First-principles data

Compound  Space group  System  measured  Theory  Remark  Result
(100) B8O3S6 surface  C2  -  -  r2SCAN+rVV10  -  surface energy σ 1.0 J/m2
SnCo3Si  R-3m  -  -  r²SCAN  -  volumetric mass density 7.67 g/cm^3; decomposition energy ΔE_d (compound minus competing phases) 160 meV/atom; cohesive energy E_c 4.45 eV atom⁻¹; DOS at the Fermi level 0.52 per eV per atom
Sn2CuO3  I4/mmm  -  -  r2SCAN+rVV10  -  magnetic moment per atom 0.0 μB/atom
AuPdV  Imm2  -  -  r²SCAN  -  heat of formation -0.3 eV atom⁻¹
MnB3  P-6m2  -  -  r²SCAN  -  maximum magnetic moment on an individual atom 0.73 μ_B; magnetisation μ_0M 0.00 T; absolute DOS spin polarization at E_F 0.00 %; energy by which FM order is favored over the best competing order -11 meV per magnetic atom
Zr2AgB3  R-3m  (0001) surface  -  r²SCAN  -  workfunction 3.4 eV
Ru3Ba4O12  R-3m  -  -  r²SCAN  -  computed bandgap energy 0.0 eV
Cr2Te3  P-31c  -  ordered moment 2.1 μB (for Cr, neutron diffraction), net moment 0.8 μB/atom (from magnetisation measurements)  r²SCAN  -  maximum magnetic moment on an individual atom 3.36 μ_B; magnetisation μ_0M 0.55 T; absolute DOS spin polarization at E_F 77 %; energy by which FM order is favored over the best competing order 34 meV per magnetic atom
Ge3N4  Cm  -  Ge3N4 (phase not stated): formation enthalpy -15.7 kcal/mol, or -0.0973 eV/atom (298 K)  r²SCAN  -  heat of formation 0.3 eV atom⁻¹
Fe2CdTe4  Pc  -  -  r²SCAN  -  magnetic moment per atom 0.0 μB/atom
YRb2SbS4  R-3m  -  -  vdW-DF3-opt2  -  heat of formation -1.4 eV atom⁻¹
Ir2LiH6  Fm-3m  -  -  r²SCAN  -  atomic volume 9 Å3/atom
Hf4O5H6  P21/m  -  -  HSE  -  computed bandgap energy 0.0 eV
Ga2ZnCo5MoHf  C2/m  -  -  r²SCAN  -  volumetric mass density 10.00 g/cm^3; decomposition energy ΔE_d (compound minus competing phases) 51 meV/atom; cohesive energy E_c 4.47 eV atom⁻¹; DOS at the Fermi level 0.36 per eV per atom
Heusler Ir2MnAl  Fm-3m  double counting: fixed, kelvin: 600  -  r2SCAN+DMFT at 600 K with a fixed double counting, paramagnetic  -  PM-state E_gap (DMFT) 0.0 eV; largest long-lived local moment along one axis in paramagnetic DMFT 3.65 μ_B; largest DMFT instantaneous on-site magnetic moment (z component) 3.80 μ_B
Rh2CoZr  P4/mmm  double counting: fixed, bands: r2scan, kelvin: 600  -  r2SCAN+DMFT at 600 K with a fixed double counting, paramagnetic  -  PM-state E_gap (DMFT) 0.0 eV; largest long-lived local moment along one axis in paramagnetic DMFT 0.78 μ_B; largest DMFT instantaneous on-site magnetic moment (z component) 1.60 μ_B
RuAg4O5  C2/c  -  -  r²SCAN  -  atomic volume 14 Å3/atom
BiAsS3  P21/c  -  -  r2SCAN+rVV10  -  magnetic moment per atom 0.0 μB/atom
V3O7  I4/mmm  -  V3O7 (C2/c): formation enthalpy -2327.9 kJ/mol (298 K)  r²SCAN  -  heat of formation -2.5 eV atom⁻¹
RuZnF7  C2/c  -  -  r2SCAN+rVV10  -  maximum magnetic moment on an individual atom 1.53 μ_B; magnetisation μ_0M 0.00 T; energy by which FM order is favored over the best competing order -3 meV per magnetic atom
Al2MgSe4  P2  -  -  r2SCAN+rVV10  -  computed minimum vertical gap between the valence and conduction bands 2.14 eV
Ni3Sc7P3S5  Pmm2  -  -  r²SCAN  -  atomic volume 17 Å3/atom
CoRhBi  I-4m2  -  -  vdW-DF-cx  -  volumetric mass density 11.32 g/cm^3; decomposition energy ΔE_d (compound minus competing phases) 492 meV/atom; DOS at the Fermi level 1.62 per eV per atom
Cu2MnCr2WSr3  P3m1  -  -  r²SCAN  the magnetic order is undecided  magnetic moment per atom 0.2 μB/atom